r2SCAN+rVV10 gives EuCd2As2 (space group P-3m1) a net magnetic moment of 1.4 μB/atom. Experimentally, it has a saturation moment per atom of 1.4 μB (trigonal layered, 4 K, magnetometry). r2SCAN+U gives Ni₄Mo₄O₁₇(O₂) (space group P1, #1) a net magnetic moment of 0.0 μB/atom. r2SCAN gives AcPuN2Br (space group P21/m) a net magnetic moment of 0.0 μB/atom. r2SCAN gives MnPd₃Zn₁₂ (space group P4/mmm, #123) a net magnetic moment of 0.2 μB/atom. r2SCAN+U predicts that AlW₂MoO₈ (space group P2/c, #13) has a net magnetic moment of 0.0 μB/atom. r2SCAN predicts that K₂RhOs₃O₁₂ (space group R3̄m, #166) has a net magnetic moment of 0.0 μB/atom. r2SCAN predicts that Na₃MnCr₂S₆ (space group C2/m, #12) has a net magnetic moment of 0.8 μB/atom. r2SCAN predicts that Ag2ReF7 (space group C2/c) has a net magnetic moment of 0.0 μB/atom. r2SCAN+U gives Sr₄Y₂Fe₆O₁₅ (space group Fmm2, #42) a net magnetic moment of 0.0 μB/atom. r2SCAN gives SrSi (space group Immm, #71) a net magnetic moment of 0.0 μB/atom. r2SCAN gives ZrNbFe2 (space group Fm-3m) a net magnetic moment of 0.0 μB/atom. r2SCAN gives KNiU₂S₄ (space group Cmcm, #63) a net magnetic moment of 0.6 μB/atom. r2SCAN predicts that TaNi14In (space group P4/mmm) has a net magnetic moment of 0.4 μB/atom. r2SCAN gives Eu₂Cu(SO₄)₂(OH)₄ (space group P2₁/c, #14) a net magnetic moment of 0.6 μB/atom. r2SCAN gives Y₅Co₂B₆ (space group R3̄m, #166) a net magnetic moment of 0.0 μB/atom. r2SCAN predicts that LiAc₂NpS₆ (space group P2₁/c, #14) has a net magnetic moment of 0.0 μB/atom. r2SCAN+U+rVV10 gives TiV₂Cl₆ (space group C2/m, #12) a net magnetic moment of 0.0 μB/atom. r2SCAN+U predicts that Ba₂SrY₂Cu₂PtO₁₀ (space group C2/m, #12) has a net magnetic moment of 0.0 μB/atom. r2SCAN predicts that CsEuW₂O₈ (space group C2/c, #15) has a net magnetic moment of 0.0 μB/atom. r2SCAN+rVV10 gives Na2CuSnSe4 (space group I-4) a net magnetic moment of 0.1 μB/atom. r2SCAN gives Zr₁₀CoSb₅ (space group I422, #97) a net magnetic moment of 0.1 μB/atom. r2SCAN+rVV10 predicts that RbCeSe₂ (space group P6₃/mmc, #194) has a net magnetic moment of 0.0 μB/atom. r2SCAN+U gives SrCa₇Mn₅Ti₃O₂₂ (space group P1, #1) a net magnetic moment of 0.1 μB/atom. r2SCAN+U predicts that NiZrF₆ (space group Fm3̄m, #225) has a net magnetic moment of 0.0 μB/atom.